DFT results

We ran AM05 on B1 BaS (+2% [110] uniaxial strain) and found that its average volume per atom is 32.6 Å³/atom. Experimentally, unstrained BaS (Fm-3m) has a volume of 32.58 Å³/atom (diffraction).
We ran PBE on ScGaO₃ [Pnma] and found that its maximum first-shell Ga–neighbour separation r_max is 2.068 Å.
When ordered LiTa₀.₅Nb₀.₅Se₃ [R3] is calculated with MACE-MPA-0 (machine-learned potential), the E_f is -0.73 eV atom⁻¹.
We ran PBE+D3(BJ) on ordered In₀.₇₅Ga₀.₂₅Se [P3m1] (+0.5% [0001] uniaxial strain) and found that its lattice parameter a is 3.960 Å, its cell parameter along the c axis is 16.68 Å, its mass per unit volume is 5.351 g/cm^3, its average nearest-neighbor distance is 2.617 Å, its shortest Ga nearest-neighbour distance is 2.539 Å and its maximum first-shell Ga–neighbour separation r_max is 2.629 Å.
We ran PBEsol on LaRu3GeSi [P-6c2] and found that its average volume per atom is 16.7 Å³/atom.
We ran HSE06@PBE on GaAlN2 [Cm] (-1% biaxial strain in the (010) plane) and found that its calculated minimum vertical band gap is 4.124 eV.
When YYbAl₂O₆ [P3̄m1] (strained +2.4% in shear between [11̄00] and [0001]) is calculated with r²SCAN (remark: 4f levels left out), the mh* (harmonic average over directions) is 1.181 m0.
When In3GaP2As2 [Cm] (-2% biaxial strain in the (001) plane) is calculated with PBE, the E_strained − E_unstrained is 6.655 meV per atom and the half-trace of the in-plane stress tensor (compression negative) is -2.050 GPa.
We ran r²SCAN on TiTaC₂ [R3̄m] and found that its mean density of states in a window of roughly ±0.2 eV centred on EF is 0.289 states/eV per atom and its ⟨vF⟩ is 7.035 10⁵ m/s.
When PtIrAl [P3m1] (on the lattice of PtCuAl) is calculated with r2SCAN+rVV10, the mean density of states in a window of roughly ±0.2 eV centred on EF is 0.335 states/eV per atom and the ⟨vF⟩ is 7.758 10⁵ m/s.
We ran SevenNet-0 (machine-learned potential) on LuLaPCl [R3m] and found that its Hill-averaged shear modulus GH is 22.66 GPa, its Hill-averaged Young's modulus is 60.24 GPa, its single-crystal elastic constant C11 is 92.23 GPa, its single-crystal elastic constant C12 is 43.16 GPa, its single-crystal elastic constant C13 is 46.64 GPa and its single-crystal elastic constant C33 is 73.32 GPa.
When VGa₃ [Pm3̄n] is calculated with PBEsol (remark: not the ground state), the E_f is 0.04 eV atom⁻¹.
When InGa₅N₆ [R3] (-0.8% biaxial strain parallel to (112̄0)) is calculated with GFN1-xTB (tight binding), the average volume per atom is 13.4 Å³/atom.
When NaCl-type HfC is calculated with PBE, the bulk modulus B is 241 GPa. When it is measured, the bulk modulus is 241 GPa (298 K).
We ran PBEsol on MoSiC₂ [P6₃mc] (+2% biaxial strain parallel to (0001)) and found that its lattice parameter a is 3.154 Å, its cell parameter along the c axis is 10.99 Å, its mass per unit volume is 5.193 g/cm^3, its average nearest-neighbor distance is 1.944 Å, its shortest Si nearest-neighbour distance is 1.906 Å and its maximum first-shell Si–neighbour separation r_max is 1.940 Å.
When Au₂SnS₃ [Cc] is calculated with PBE, the E_f is -0.20 eV atom⁻¹.